- CuAl2Se4 (copper aluminum selenide) in #121: DFT (r2SCAN) line resistivity at 8 nm linewidth and 300 K (square cross-section, r2SCAN) 66.4 μΩ-cm
- intermetallic Sc2RuIn in #123: DFT (r2SCAN) charge-current spin polarization P_j (majority spin positive) 0.00 %, min. plasma freq. over all directions 3.71 eV, max. eigenvalue of the ω_p tensor 5.35 eV, resistivity × mean free path (ρλ) 18.2 10⁻¹⁶ Ω m², ρ × λ (best axis) 12.4 10⁻¹⁶ Ω m², ρλ along the worst axis 23.6 10⁻¹⁶ Ω m²
- BiSiTe3 in #162: hybrid DFT (HSE06) calculated E_g^dir 1.26 eV, bandgap calculated with spin–orbit coupling (SOC) 0.35 eV [lab value: BiSiTe3 (R-3): band gap = 0.25 eV (infrared absorption edge)]
- GeSiO4 in #82: an optimally tuned hybrid (PBE-based, with a spin-orbit correction) calculated E_g^dir − E_g (optimally tuned hybrid) 0.09 eV
- orthorhombic indium monosulfide in #58: evGW0 calculated E_g 2.0 eV [lab value: band gap = 1.9 eV (orthorhombic)]
- intermetallic Mn3Fe in #47: DFT (r2SCAN) width of the hyperbolic energy window 0.00 eV, CIELAB chroma 2, perceptual lightness L* 78, CIELAB a* 2, color coordinate b* 0.0, minimum plasma frequency over polarization directions 2.64 eV
- CuGePS in #29, temperature: 600, bands: hse06, carriers: electrons, doping: 19: strained cells' stresses (r2SCAN+rVV10) longitudinal elastic modulus (AMSET input) 151 GPa
- Ti3Ni3Li4Sb2O16 in #5: r2SCAN+U net magnetic moment μ 0.0 Bohr magnetons per atom
- CaRhAl4Si2 (calcium rhodium aluminum silicide) in #123: DFT (r2SCAN) maximum zone-center phonon frequency without the nonanalytic correction 452 1/cm, wavenumber of the softest optical phonon 104 1/cm, frequency of Ca vibrating in phase with its periodic images 150.8 1/cm
- TlAs (thallium arsenide) in #216: DFT (r2SCAN) E_f 0.1 eV per atom
- Ca6PbO8 (calcium lead oxide) in #225: hybrid DFT (HSE06) net magnetic moment μ 0.0 Bohr magnetons per atom
- BaP4Te2 in #62: AMSET without the carriers' screening of phonons (r2SCAN's bands fitted to HSE06's, with spin-orbit coupling) POP share of the total electron scattering rate at 600 K (pure crystal) 96 %, best-to-worst-axis S²σ ratio at 600 K from AMSET, at the electron concentration that maximizes the best-axis S²σ 2.8, peak n-type thermoelectric power factor S²σ at 600 K along the most favorable axis, from AMSET 5.7 μW/(cm K²), AMSET n-type conductivity at 600 K for n = 10¹⁹ cm⁻³ 20 S/cm, AMSET-calculated mobility at 600 K for an electron concentration of 10¹⁹ cm⁻³ 13 cm²/Vs
- K2Zn3SnP4 (potassium zinc tin phosphide) in #21: r2SCAN+rVV10 net magnetic moment μ 0.0 Bohr magnetons per atom
- intermetallic La5AuIn2 in #140: DFT (r2SCAN) maximum atomic magnetic moment μ_max 0.21 Bohr magnetons, μ_0M 0.01 T, magnitude of the spin polarisation of the Fermi-level density of states 25 %, min(E_non-FM) − E_FM 7 meV per magnetic atom
- MgFeGaO4 (magnesium iron gallium oxide) in #91, temperature: 300: r2SCAN+U (remark: without scattering by spins) maximum directional κ_L at room temperature from the r2SCAN+U phonon Boltzmann transport equation 28.57 W m-1 K-1, average lattice thermal conductivity of the isotopically pure crystal at room temperature (BTE, r2SCAN+U) 28.36 W m-1 K-1, lattice thermal conductivity along the a axis at room temperature from the Boltzmann transport equation with r2SCAN+U 27.84 W m-1 K-1, κ_lat,b (300 K, BTE, r²SCAN+U) 27.84 W m-1 K-1, κ_L along c at room temperature (r2SCAN+U, phonon BTE) 28.57 W m-1 K-1
- YZr4N4 in C2/m: isotropic Eliashberg theory in PBEsol superconducting transition temperature from isotropic Eliashberg theory 2.8 K
- Ca2PbGeN4 in Pmn21: Kwant, on bands from HSE06 with spin-orbit coupling peak forward tunneling current density -0.74 log₁₀ of A/cm², tunneling resistance-area product (RA) at zero bias -1.2 log₁₀ of Ω cm², reverse tunneling current at V_R = 0.3 V 2.7 log₁₀ of A/cm²
- HfGeTe3 in #62: HSE06+D3 calculated E_g 0.5 eV
- (10-12)-oriented intermetallic Fe2Co3Al surface in #164: DFT (r2SCAN) E_surf 2.6 J/m^2
- Sc4V2O9 in P-3c1: DFT (r2SCAN) (remark: the magnetic order is undecided) maximum atomic magnetic moment μ_max 1.48 Bohr magnetons, μ_0M 0.28 T
- CaC in C2/m: DFT (r2SCAN) phonon-limited electrical resistivity at room temperature in the lowest-resistivity direction 18.06 μΩ-cm
- Tl3TaO4 (thallium tantalum oxide) in #44: DFT (r2SCAN) calculated E_g 2.9 eV
- Zr6ON2 in P-31m, (11-21) surface: DFT (r2SCAN) work function φ 3.7 eV
- Tb2GeSi in #38: DFT (PBEsol) mass per unit volume 8.01 g/cm3, decomposition energy (negative if stable) 7 meV atom⁻¹, density of states at the Fermi level 0.51 per eV per atom